InGaSe₂ in R3m, #160, atomically thin sheet, 4-layer stack by PBE+D3(BJ) (remark: doubtful) => EA 4.97 eV
HfO₂ in P4₂/nmc, #137, (100) face, thickness t = 5.3 Å by PBE => EA 2.11 eV [lab value: HfO2 (phase not stated): electron affinity 2.5 eV]
wurtzite GaN in P6₃mc, #186, (101̄0) face, thickness t = 11.2 Å by HSE06@PBE => EA 3.89 eV [lab value: electron affinity 4.06 eV ((10-10) face, scanning tunnelling spectroscopy in vacuum)]
B1 NaCl, (001) face, thickness t = 11.2 Å by LDA => EA 1.37 eV [lab value: NaCl (Fm-3m): electron affinity 0.5 eV (single crystal, from Ag vacuum threshold minus Ag contact barrier, internal photoemission threshold)]
AgNO₂ in Imm2, #44, atomically thin sheet, 3-layer stack by HSE06@PBE => EA 5.05 eV
WS₂ in P6₃/mmc, #194, atomically thin sheet, 2-layer stack by LAK => EA 3.88 eV [lab value: WS2 (R3m): electron affinity 3.62 eV (film, 1 layer, inverse photoemission with UPS)]
ZrTiO₄, (100)-cut slab, roughly 10 Å in thickness, outermost O sites occupied by S by HSE06 => EA 4.25 eV
ScN, (001)-cut slab, with a thickness of about 11 Å by PBE => EA 3.51 eV
Sc4SSe3Te2, sheet by HSE06 => EA 4.73 eV
moganite (SiO₂) in C2/c, #15, (001) face, thickness t = 13.7 Å by PBEsol => EA 4.77 eV [lab value: SiO2 (phase not stated): electron affinity 0.9 eV]
Al5PAs4 in R3m, (11-20) surface, 4.0 Å film by PBE => EA 3.71 eV
InGaAl₂N₄ in I4̄, #82, (100) face, thickness t = 9.2 Å by PBE => EA 4.28 eV
MgZn₄S₅ in I4̄, #82, (100) face, thickness t = 12.8 Å by PBEsol+D3 => EA 4.19 eV
MgCdZnO3 in Imm2, (100) surface, 8.3 Å film by LDA => EA 4.91 eV
In₂GaAsP₂ in Cc, #9, (010) face, thickness t = 6.2 Å by HSEsol => EA 4.61 eV
Te₅Se in C2, #5, (100) face, thickness t = 5.9 Å by PBEsol => EA 5.00 eV
Sc₂InN₃ in Immm, #71, (001) face, thickness t = 14.4 Å by LDA => EA 3.79 eV
SrCuO₂ in Cmcm, #63, (001) face, thickness t = 8.0 Å by PBEsol => EA 3.45 eV
Ga₂NP in P3m1, #156, (112̄0) face, thickness t = 3.5 Å by r2SCAN => EA 3.11 eV
SrCuSb in P6₃/mmc, #194, (112̄0) face, thickness t = 8.9 Å by r2SCAN => EA 2.69 eV
SbScSeTe₂ in R3m, #160, atomically thin sheet, 1 ML by LDA (remark: doubtful) => EA 3.59 eV
InAlAsSb in R3m, (11-20) surface, 8.7 Å film by PBE+D3 => EA 3.80 eV
wurtzite CuCl, (101̄0) face, thickness t = 9.9 Å by PBEsol (remark: doubtful: the cells may differ in a second way, such as a distortion that only some of them made, so their differences needn't come from the stated change) => EA 3.97 eV
Pb₄TeSe₃, atomically thin sheet by r2SCAN (remark: doubtful) => EA 3.22 eV